DFT results

| Crystal | Space group | Case | Method | Remark | Result | experiment |
|---|---|---|---|---|---|---|
| Ti<sub>4</sub>Ir<sub>5</sub>Ni | P4/mmm | - | DFT (LDA) | - | theoretical band gap 0.00 eV | - |
| CdZnSe<sub>2</sub> | P-4m2 | - | hybrid DFT (HSE06) | - | theoretical band gap 1.38 eV | CdZnSe2 (alloy, F-43m): band gap 2.1 eV (experimental value quoted from Adachi's 2009 compilation) |
| WMoS<sub>2</sub>Se<sub>2</sub> | Pm | +3% (001) biaxial strain | r2SCAN+D3(BJ) | - | theoretical band gap 0.55 eV | WMoS2Se2 (alloy, P63/mmc): optical gap 1.74 eV (nanostructure, UV-Vis absorbance) |
| lithium selenoindate (LiInSe<sub>2</sub>) | P-4m2 | - | DFT-PBEsol | - | volume 25.6 Å³/atom | - |
| MgHgI<sub>4</sub> | P-4m2 | +0.75% (001) biaxial strain | PBE+D3(BJ) | without LO-TO splitting | highest zone-center phonon frequency 295 cm-1 | - |
| Al<sub>2</sub>AsSb | R3m | +0.5% (0001) biaxial strain | DFT-PBEsol | - | energy relative to the unstrained cell 0.500 meV/atom; mean in-plane stress, positive in tension 0.640 GPa | - |
| Hg<sub>2</sub>Cd<sub>2</sub>SeTe<sub>3</sub> | Pmmm | - | PET-OMat-S (machine-learned potential) | - | lowest optical phonon at the zone centre (negative if imaginary) -58.81 cm⁻¹ | - |
| PbSiGe<sub>2</sub> | Pmm2 | uniaxial [100] strain of +1.5% | LAK | doubtful | density of states within about 0.2 eV of the Fermi level 0.042 states/eV per atom | - |
| LaYAl<sub>4</sub> | F-43m | - | DFT (LDA) | - | volume 20.4 Å³/atom | - |
| YSc<sub>2</sub>In<sub>3</sub>N<sub>6</sub> | P3m1 | +2% (0001) biaxial strain | WC | - | theoretical smallest direct gap 1.446 eV | - |
| WMo3N2 | P-4m2 | P-4m2 order with 33% unlike pairs | DFT-PBE | - | density of states within about 0.4 eV of the Fermi level 0.636 states/eV per atom | - |
| Pb2ZrHfO6 | R3m | +1.6% uniaxial strain along [0001], other dimensions held | GLLB-SC | - | hole mass (harmonic mean over directions) 1.063 m_e | - |